r²SCANh predicts that PtTa7Nb7WO40 (space group Cm) has a magnetic moment per atom of 0.00 μB per atom.

r2SCAN predicts that S4Se4TlV4 (space group Cm, No. 8) has a G of 11 GPa and an E-modulus of 29 GPa.

r²SCAN+rVV10 gives an AlBa2BiO6(311) slab (space group Fm-3m, No. 225) a VBM depth below vacuum of 4.46 eV.

r2SCAN predicts that a Ge2O6Ti(001) slab (space group C2, No. 5) has a VBM depth below vacuum of 8.55 eV.

r2SCAN gives an AlMn3(100) slab (space group I4/mmm, No. 139) a work function of 4.46 eV.

PBEsol gives GaNi2Pt (space group P4/mmm, No. 123) a maximum magnetic moment on an individual atom of 0.29 μ_B, a saturation magnetisation μ_0M_s of 0.14 T, a Fermi-level spin polarization magnitude of 38 % and an energy gain of the FM state over the most stable alternative spin configuration of 6 meV per magnetic atom.

HSE06 gives KNb13O33 (space group Pmmm, No. 47) a calculated electronic band gap of 3.10 eV.

band alignment (HSE06, as a correction to r²SCAN) gives the (11-2) surface of Y2MgZrO6 (space group P21/c) (against: GaAs) (remark: about 0.4 eV less on a face of like energy) a lower of the electron and hole barriers from GaAs (HSE06, most stable facet) of 2.39 eV.

r²SCAN+rVV10 gives A7 Sb a magnetic moment per atom of 0.00 μB per atom.

r²SCAN+rVV10 predicts that Ac2GaN3 (space group Cmc21, No. 36) has a magnetic moment per atom of 0.00 μB per atom.

r²SCAN+U gives B16Bi8Fe7LaO48 (space group R-3, No. 148) a formation energy from the elements of -2.19 eV atom⁻¹.

r2SCAN predicts that a La2O7Pt2(211) slab (space group Fd-3m, No. 227) has a work function of 4.85 eV.

When AlAs (F-43m) is measured, the volume is 22.67 Å³/atom (diffraction). r2SCAN predicts that NiAs-type AlAs (space group P63/mmc) has a V/N of 18.1 Å^3/atom.

r2SCAN predicts that O5RuTa (space group P2/c, No. 13) has a calculated minimum direct band gap of 0.61 eV.

HSE06 gives Zn2I2BrCl (space group Cmc21) a V/N of 36.8 Å^3/atom.

r2SCAN predicts that L11 CuPt has a G of 82 GPa and an E-modulus of 218 GPa.

r²SCAN+rVV10 gives NaSb2Te4 (space group R-3m, No. 166) an E_exf per unit area of 21.1 meV/Å^2 and an E_exf (no vdW term) of 6.2 meV/Å^2.

r2SCAN predicts that Al2WO6 (space group Pbcn) has a formation energy from the elements of -2.84 eV atom⁻¹.

r2SCAN gives a Bi3Mo4O16(100) slab (space group Cc, No. 9) a non-dissociative H2 adsorption energy with the r2SCAN functional of -0.08 eV.

r2SCAN predicts that Ga4IrRa (space group Pmma, No. 51) has a magnetic moment per atom of 0.00 μB per atom.

HSE06 predicts that B2O7Ti2 (space group C2/c, No. 15) has a calculated electronic band gap of 3.84 eV.

r2SCAN gives the (001) surface of Ba2RuO3 (space group Immm) a VBM depth below vacuum of 1.60 eV.

r2SCAN predicts that BaO6Ta2 (space group Fm-3m, No. 225) has a magnetic moment per atom of 0.00 μB per atom.

r²SCAN+rVV10 predicts that the (10-11) surface of Mg4Zn2As2Te3 (space group P63/mmc) (remark: may be polar) has an E_surf of 0.74 J m-2.

the study of doping limits (r²SCAN+rVV10, against HSE06's band edges) gives BiKNiO3 (space group P21/m, No. 11) a p-type doping limit above the VBM of 0.47 eV and a depth of the n-type pinning level below the bottom of the conduction band of 0.66 eV.

r2SCAN gives Bi2O12SnSr5 (space group P21/c, No. 14) a formation energy from the elements of -2.25 eV atom⁻¹.

r2SCAN predicts that the (0001) surface of Ti2Zn2N (space group P-3m1) has an E_surf of 1.34 J m-2.

r2SCAN predicts that PaSiSe (space group Immm) has a bulk elastic modulus of 71 GPa.

optB86b-vdW gives GaS2 (space group P-4m2, No. 115) a magnetic moment per atom of 0.00 μB per atom.

r2SCAN gives a NaO8Sb3(110) slab (space group P21/c, No. 14) (remark: may be polar) an E_surf of 1.34 J m-2.

r²SCAN+rVV10 predicts that MoS4W (space group P-6m2, No. 187) has a magnetic moment per atom of 0.00 μB per atom.

r2SCAN predicts that Bi2Ca2Mg2O9 (space group P-3c1, No. 165) has a G of 56 GPa and an E-modulus of 145 GPa.